formula  symmetry  case  functional  volume [Å³/atom]  measured
HgI₄Na₂  I4̄  biaxially strained by -1% in the (001) plane  r²SCAN  43.8  -
O₆PbSr₂Ti  P4/mmm  -  PET-OMAD-S (machine-learned potential)  13.4  -
NiCu  Pm-3m  at 12 GPa  CHGNet 0.3.0 (machine-learned potential)  10.6  -
NbNi₃  I4/mmm  at a pressure of 6 GPa  PBEsol  11.6  NbNi3 (I4/mmm) at ambient pressure: volume = 12.14 Å³/atom (diffraction)
CHf₃N₂  P2₁/m  biaxially strained by +1% in the (001) plane  r²SCAN  12.0  -
MoS₄V  P6̄m2  -  PBE+D3(BJ)  16.9  -
Al₆Ru₃Ti  Amm2  -  SevenNet-l3i5 (machine-learned potential)  14.4  -
HfTiO4  C2/m  -  SevenNet-0+D3(BJ) (machine-learned potential)  13.3  -
Al₁₀NbW  P312  biaxially strained by -0.75% in the (0001) plane  PBE  15.7  -
S₆Sr₂VZr  P3̄m1  -  SevenNet-l3i5 (machine-learned potential)  23.5  -
CGeSi₃  R3m  -  PBE  17.0  -
LaNb₂O₈Y  P2  biaxially strained by +1.5% in the (100) plane  r²SCAN  13.2  -